Nb<sub>3</sub>LiO<sub>8</sub> (P2<sub>1</sub>/c, no. 14)
functional: BLYP
formation energy: -2.79 eV/atom

AgAsSe<sub>2</sub> (R-3m, no. 166)
functional: B3LYP
formation energy: 0.00 eV/atom
measured: AgAsSe2 (phase not stated): formation enthalpy = -54.4 kJ/mol (298 K, EMF)

Ta<sub>2</sub>NiO<sub>6</sub> (P4<sub>2</sub>/mnm, no. 136)
functional: revPBE
formation energy: -2.21 eV/atom

LiNO3 (R-3c)
functional: vdW-DF-cx
formation energy: -1.07 eV/atom
measured: formation enthalpy = -482.2 kJ/mol, or -0.9995 eV/atom (298 K)

kesterite Cu2ZnGeS4 (I-4)
functional: DFT (PBEsol)
formation energy: -0.48 eV/atom

LiCu3TiS4 (P-43m)
functional: B3LYP
formation energy: -1.05 eV/atom

fluorite-type HgF<sub>2</sub>
functional: PBE+D3
formation energy: -1.42 eV/atom
measured: formation enthalpy = -1.38 eV/atom (298 K)

Pt<sub>3</sub>Ho (Pm-3m, no. 221)
functional: r2SCAN+D4
formation energy: -1.13 eV/atom

LaIr3 (R-3m)
functional: r2SCAN+D4
formation energy: -0.57 eV/atom

Ni3Sn-type LaAl3 (P63/mmc)
functional: r2SCAN+D4
formation energy: -0.47 eV/atom
measured: formation enthalpy = -176 kJ/mol (powder, direct calorimetry)

CsSmCdSe3 (Cmcm)
functional: DFT (PBEsol)
formation energy: -1.36 eV/atom

alpha-AlH<sub>3</sub>
functional: rVV10
formation energy: -0.08 eV/atom
measured: formation enthalpy = -11.4 kJ/mol, or -0.0295 eV per atom (by calorimetry)

Co2Si (Pnma)
functional: revPBE+D3
formation energy: -0.60 eV/atom
measured: formation enthalpy = -115 kJ/mol (298 K)

BiSeI (Pnma, no. 62)
functional: B3LYP
remark: it relaxed far from the starting structure
formation energy: -0.43 eV/atom
measured: formation enthalpy = -102.7 kJ/mol (powder, 298 K, EMF of concentration cells)

Tl2Hg3Se4 (C2/c)
functional: r2SCAN+rVV10, corrected for spin-orbit coupling
formation energy: -0.31 eV/atom

NiSc (Pm-3m, no. 221)
functional: DFT (PBEsol)
formation energy: -0.50 eV/atom
measured: formation enthalpy = -89.3 kJ/mol (give or take 0.024, by direct synthesis calorimetry)